{"formula": "TiV2Ga3", "sg": "Cmmm, #65", "case": "-2.4% [010] uniaxial strain", "xc": "r2SCAN+SOC", "cell volume per atom [A^3/atom]": 14}
{"formula": "Re3Ga", "sg": "Fm-3m, #225", "xc": "DFT (PBEsol)", "cell volume per atom [A^3/atom]": 14}
{"formula": "Ag5H4F", "sg": "R-3m, #166", "xc": "r2SCAN meta-GGA", "cell volume per atom [A^3/atom]": 11}
{"formula": "palladium diantimonide (PdSb2)", "sg": "Pnnm, #58", "case": "-2.4% [010] uniaxial strain", "measured": "unstrained PdSb2 (Pa-3): volume = 22.45 Å³/atom (diffraction)", "xc": "SCAN", "cell volume per atom [A^3/atom]": 23}
{"formula": "Hf3S5Se", "sg": "R3, #146", "xc": "rVV10", "cell volume per atom [A^3/atom]": 23}
{"formula": "V2CGa", "sg": "R-3m, #166", "xc": "optB86b-vdW", "cell volume per atom [A^3/atom]": 12}
{"formula": "barium orthostannate (Ba2SnO4)", "sg": "Pbam, #55", "measured": "Ba2SnO4 (I4/mmm): volume = 16.17 Å³/atom (diffraction)", "xc": "r2SCAN+rVV10", "cell volume per atom [A^3/atom]": 17}
{"formula": "AlPTe3Se", "sg": "P1, #1", "xc": "vdW-DF3-opt2", "cell volume per atom [A^3/atom]": 31}
{"formula": "Cd2ZnSe3", "sg": "Imm2, #44", "xc": "MACE-MPA-0 (machine-learned potential)", "cell volume per atom [A^3/atom]": 28}
{"formula": "Li3AsSe4", "sg": "P-43m, #215", "xc": "r2SCAN meta-GGA", "cell volume per atom [A^3/atom]": 24}
{"formula": "LuNa2GaS4", "sg": "I-4", "xc": "r2SCAN meta-GGA", "cell volume per atom [A^3/atom]": 26}
{"formula": "Ca2AuAs", "sg": "Fm-3m, #225", "xc": "MS0", "cell volume per atom [A^3/atom]": 24}